[HSE06] HfSiGe2O8 (No. 12), C2/m ordered phase, 33% dissimilar pairs: calculated band gap = 3.52 eV
[HSE06] AlIrNbLi (No. 111), (100) plane strained biaxially by -1.6%: calculated band gap = 0.00 eV
[HSE06] Ga4CdS7 (No. 15): calculated band gap = 2.13 eV
[HISS] C3H5F5NNb (No. 33): calculated band gap = 6.93 eV
[HSE06] α-V2O5 (Pmmn) (remark: doubtful: it relaxed to a cell whose proportions differ from the given one's by over 8%): calculated band gap = 3.65 eV [lab value: optical gap = 2.38 eV (orthorhombic layered (Pmmn), optical reflectance)]
[LDA+U] SnB2VO6 (R-3): calculated band gap = 1.32 eV
[sX-LDA] PtS (P42/m): calculated band gap = 1.09 eV [lab value: PtS (P42/mmc): band gap = 0.64 eV (thermal gap)]
[LDA (VWN)] In3Pu (No. 221): calculated band gap = 0.00 eV
[PBEsol] ordered Cs0.5Rb0.5LaO2 (No. 187), -2% [1-100] uniaxial strain: calculated band gap = 2.95 eV
[HSEsol] Pd2NiGe4 (R-3m): calculated band gap = 0.00 eV
[HSE06] GeSeTe, atomically thin sheet, using the PtSeTe cell parameters (remark: doubtful: a control may not isolate what it is meant to, or may not be quite as described): calculated band gap = 0.00 eV
[HSE06] thoreaulite (SnTa2O6): calculated band gap = 3.12 eV
[HSE06] PbLi2I4 (No. 74): calculated band gap = 1.79 eV
[MS-B86bl] PbNiLuLi (No. 216): calculated band gap = 0.32 eV
[vdW-DF] C4H5N3Se (P-1), at 4.5 GPa: calculated band gap = 2.88 eV
[HSE06+D3] SbSe2 (No. 5): calculated band gap = 1.27 eV
[r2SCAN] ordered Sc2P0.5As0.5Bi (No. 10), (010) plane strained biaxially by -2%: calculated band gap = 0.00 eV
[vdW-DF-cx] ZnCuAs (No. 186), (11-20) plane strained biaxially by -3%: calculated band gap = 0.00 eV
[HSE06] ordered Al0.2In0.8Sb0.6As0.4 (No. 160): calculated band gap = 0.00 eV
[HSE06] SbTeO (No. 139): calculated band gap = 0.00 eV
[evGW0@PBEsol] ordered TlBr0.8I0.2 (No. 12), (001) plane strained biaxially by +1.5%: calculated band gap = 3.17 eV
[LDA] HfSnSe2Te2 (P3m1), at 6 GPa: calculated band gap = 0.00 eV
[r2SCAN] CoSc5 (No. 12), (001) plane strained biaxially by +1%: calculated band gap = 0.00 eV
[HSE06] Au3AgPd20 (No. 139): calculated band gap = 0.00 eV